## InAl<sub>2</sub>Sb<sub>3</sub> (#44)
GGA-PBE results
calculated minimum vertical band gap: 0.592 eV

## MgTaNbO6 (P-421m), (100) surface, 9.5 Å film
HSE06@PBE results
calculated minimum vertical band gap: 4.841 eV

## GeO<sub>2</sub> (#96), (100) surface plane, slab thickness = 5.0 Å
GGA-PBEsol results
calculated minimum vertical band gap: 3.505 eV
lab value: bulk GeO2 (rutile, P42/mnm): optical gap = 5.35 eV (direct-allowed transition)

## Ga<sub>2</sub>AlN<sub>3</sub> (#44), (010) surface plane, slab thickness = 18.9 Å
HSE06@PBE results
calculated minimum vertical band gap: 3.526 eV
lab value: Ga2AlN3 (alloy, P63mc): band gap = 4.09 eV (film, photoluminescence peak)

## SiGe5C6 (P31m), (10-10) surface, 9.5 Å film
HSE results
calculated minimum vertical band gap: 1.216 eV

## YIn<sub>2</sub>GaN<sub>4</sub> (#8), (010) surface plane, slab thickness = 8.9 Å
HSE06@PBE results
calculated minimum vertical band gap: 1.569 eV

## KLaTi<sub>2</sub>O<sub>6</sub> (#121)
GGA-PBE results
calculated minimum vertical band gap: 1.944 eV

## W<sub>2</sub>S<sub>3</sub>Se (#10), sheet, N = 4 layers
PBE0@PBE results
calculated minimum vertical band gap: 2.688 eV